First-principles data

AgAlCu2 [P4mm], (110) surface, d_slab = 8.7 Å by r2SCAN (remark: doubtful: the cells may differ in a second way, such as a distortion that only some of them made, so their differences needn't come from the stated change) -> z_max − z_min of the slab's atomic positions 6.625 angstrom
Zr [Fm-3m] by PBEsol -> cell volume per atom 22.2 Å3/atom; vs experiment: Zr (Im-3m): volume = 23.72 Å³/atom (diffraction)
AuNiV2 [P4/mmm] by HSE12 -> density of states N(E) averaged over approximately EF ± 0.4 eV 0.518 states/eV per atom
Ba2BiCa2SSb [I4mm], (100) surface, d_slab = 10.4 Å by r2SCAN -> computed Eg^dir 1.257 eV
BiO4P [Cmcm], (100) surface, d_slab = 10.5 Å by HSEsol -> ionization potential 8.32 eV
MgN4Zr3 [I4/mmm], (100) surface, d_slab = 4.5 Å by HISS (remark: doubtful: it includes the strain energy of another functional's geometry) -> surface energy σ 1.65 J m-2
BiO4Pd2 [P-1], lead replacing bismuth, substitution level 1/4 by SevenNet-l3i5 (machine-learned potential) -> substitution energy 0.40 eV
ThIn2PbTe4 [P2/m], Br substituting for Te (next to 3 In, 2 Pb and 1 Th), 1 in 16 by PBEsol (remark: doubtful) -> net magnetic moment of the simulation cell (spin only) 0.164 Bohr magnetons, largest local magnetic moment (spin contribution) 0.018 Bohr magnetons
Cs2H6NaSc, thin (110)-oriented layer, ~9 Å thick by PBEsol -> a-axis length 6.273 angstrom, length of lattice vector b 8.871 angstrom, distance between the outermost atomic planes 8.694 angstrom
O8P2SrTi [C2/c], germanium replacing phosphorus, substitution level 1/8 by HSE06 -> computed largest energy gap near the Fermi level 2.386 eV, computed energy separation between the highest filled and lowest empty states 2.151 eV, net magnetic moment of the simulation cell (spin only) 1 Bohr magnetons, largest local magnetic moment (spin contribution) 0.782 Bohr magnetons; vs experiment: undoped O8P2SrTi (phase not stated): optical gap = 3.6 eV (UV absorption edge, UV-Vis absorption)
rhombohedral BaO3Ti by r2SCAN+rVV10 -> computed largest energy gap near the Fermi level 2.741 eV, computed energy separation between the highest filled and lowest empty states 2.741 eV; vs experiment: BaO3Ti (P4mm): band gap = 3.3 eV (n-type)
RhTa [P2/m], (001) surface, d_slab = 18.1 Å by r2SCAN -> work function φ 4.48 eV
Ti2Ge [I4/mmm] by r2SCAN -> a-axis length 3.676 angstrom, c 14.35 angstrom, ρ_calc 5.767 g/cc, nearest-neighbor distance averaged over all atoms 2.621 angstrom, smallest interatomic separation 2.599 angstrom
Fe2NiPd [I4/mmm] by EAM (force field) -> lowest zone-center optical phonon frequency (negative if imaginary) 145.4 cm-1
As3Ga5InP3 [Pmm2] by PBEsol -> computed largest energy gap near the Fermi level 0.778 eV, computed energy separation between the highest filled and lowest empty states 0.778 eV
BaGd2O5Pd [P4/mbm], (101) surface, d_slab = 4.4 Å by HSE06 -> net magnetic moment μ 1.56 μB per atom